First-principles data

At the LDA level, zirconium titanium vanadium nitride (ZrTiVN3) (P3m1, #156) ((0001) in-plane biaxial strain of +2.4%, no out-of-plane cell relaxation) shows an electronic DOS in a window of about ±0.2 eV centered on the Fermi energy of 0.566 states/eV per atom. At the PBEsol level, In4NP2As (Pm, #6) (-2% isotropic strain within the (100) plane) shows a strain energy of 8.922 meV/atom and an average in-plane normal stress (+ tensile, − compressive) of -3.076 GPa. According to r2SCAN+D4, C4H10N2O2 (Pnma, #62) (-0.8% isotropic strain within the (100) plane) has a me* of 2.16 mₑ. According to BEEF-vdW, CsIF2 (P6_3/mmc, #194) (remark: without LO-TO splitting) has a highest optical phonon frequency at Γ of 427 cm⁻¹. According to r2SCAN, Ti3PtB4 (Pmmm) (on the lattice of V3PtB4) has an electronic DOS in a window of about ±0.2 eV centered on the Fermi energy of 0.337 states/eV per atom. At the HSE06 level, intermetallic UPtGa5 (P4/mmm, #123) shows a spin polarization near the Fermi level of -6.37 %. According to SevenNet-0+D3(BJ) (machine-learned potential), lanthanum copper oxide (La3CuO6) (P2/m, #10) has a formation energy of -2.83 eV/atom. At the r2SCAN level, InGa6N7 (R3m) (-0.5% uniaxial strain along [1-100]) shows a me* of 0.15 mₑ. According to LDA, magnesium indium bromide (MgInBr3) (Pnma, #62) has a harmonic average of the effective mass of holes over crystal directions of 0.768 mₑ. Experimentally, unstrained NpBr3 (P63/m) has a = 7.917, c = 4.382 Å (diffraction). Experimentally, unstrained NpBr3 (α, hexagonal, P63/m) has a density of 6.62 g/cm³. At the PBEsol level, neptunium tribromide (P6_3/m, #176) (+2.4% isotropic strain within the (0001) plane) shows a unit cell dimension a of 7.974 Å, a c-axis length of 4.239 Å, a density ρ of 6.782 g/cc, an average nearest-neighbor distance of 2.985 Å, a min. Br–1NN distance of 2.985 Å and a d_max from Br to its first coordination shell of 3.640 Å. In experiments on unstrained WS2 (P63/mmc), the smallest direct gap is 1.98 eV (300 K, A exciton transition energy, exciton binding not added). At the HSE06+D3 level, 2H-tungsten disulfide (sheared by +2.4% between the [11-20] and [1-100] axes) shows a theoretical direct band gap of 2.368 eV, a strain energy of 3.032 meV/atom and a σ_shear of 2.493 GPa. At the HSE06 level, lithium magnesium cobalt oxide (Li9Mg2CoO3) (P-3m1, #164) shows an electronic DOS in a window of about ±0.4 eV centered on the Fermi energy of 0.273 states/eV per atom, a spin polarization near the Fermi level of -13.74 % and a largest single-site spin moment (m_max) of 1.979 μB. At the PET-MAD-S 1.6 (machine-learned potential) level, ordered Hg0.4Mg0.6S0.2Se0.8 (R3m, #160) shows a GH of 15.42 GPa, an E_VRH of 41.79 GPa, an elastic stiffness constant C11 of 73.58 GPa, an elastic stiffness constant C12 of 37.62 GPa, an elastic stiffness constant C13 of 33.53 GPa and an elastic stiffness constant C33 of 77.33 GPa. According to PET-MAD-S 1.6+D3(BJ) (machine-learned potential), YAuSnS3 (Cmcm) (+1.5% biaxial strain in the (001) plane) has an atomic volume of 24.4 Å³ per atom. According to HSE06, ordered Mo0.5W0.5Ir3Ge4 (R3, #146) has a theoretical VBM–CBM gap of 0.00 eV. At the PET-OMAD-S (machine-learned potential) level, lead tin sulfide (PbSnS2) (Amm2, #38) (remark: doubtful: it includes the strain energy of another functional's geometry) shows a formation energy of -0.51 eV/atom. At the r2SCAN level, intermetallic MnFe3Co3Ni (P4mm, #99) shows an electronic DOS in a window of about ±0.2 eV centered on the Fermi energy of 0.496 states/eV per atom, a spin polarization near the Fermi level of -47.18 % and a largest single-site spin moment (m_max) of 3.546 μB. According to r2SCAN-L, ThSi2-type yttrium disilicide (I4_1/amd, #141) has an electronic DOS in a window of about ±0.2 eV centered on the Fermi energy of 0.424 states/eV per atom. According to optPBE-vdW, intermetallic NiAg2In3 (P3m1, #156) has a theoretical VBM–CBM gap of 0.00 eV. At the WC level, iron monoaluminide (R-3m, #166) (remark: not the ground state) shows a magnetization M of 1.01 μ_B/atom. According to PBEsol, ordered In0.2Al0.8P0.8Sb0.2 (R3m, #160) (+3% isotropic strain within the (0001) plane) has a harmonic average of the effective mass of holes over crystal directions of 0.270 mₑ, a strain energy of 18.97 meV/atom and an average in-plane normal stress (+ tensile, − compressive) of 4.239 GPa. According to LDA, Hf4Fe3Ir (P4/mmm) (remark: doubtful) has a spin polarization near the Fermi level of 33.67 %. According to BLYP, PdNi2B (Cmcm) (+1% biaxial strain in the (001) plane) has an electronic DOS in a window of about ±0.2 eV centered on the Fermi energy of 0.621 states/eV per atom. At the RPA@r2SCAN level, intermetallic HfCuSn (P6_3mc, #186) shows a formation energy of -0.32 eV/atom.